First-principles data

| Compound | Symmetry | Functional | Result | experiment |
|---|---|---|---|---|
| Ge3SSe2 | P-3m1 | PBE | a-axis length 3.946 Å; unit-cell parameter c 9.660 Å; density 5.201 g/cc; average nearest-neighbor distance 2.777 Å | - |
| CaCO3 | Pnma | r²SCAN | a-axis length 6.602 Å; b-axis length 8.517 Å; unit-cell parameter c 4.442 Å; density 2.662 g/cc; average nearest-neighbor distance 1.504 Å; minimum first-shell distance around C 1.283 Å | a = 7.158, b = 8.476, c = 4.129 Å (diffraction, on the paper's own axes), density 2.93 g/cm³ (aragonite, specific gravity) |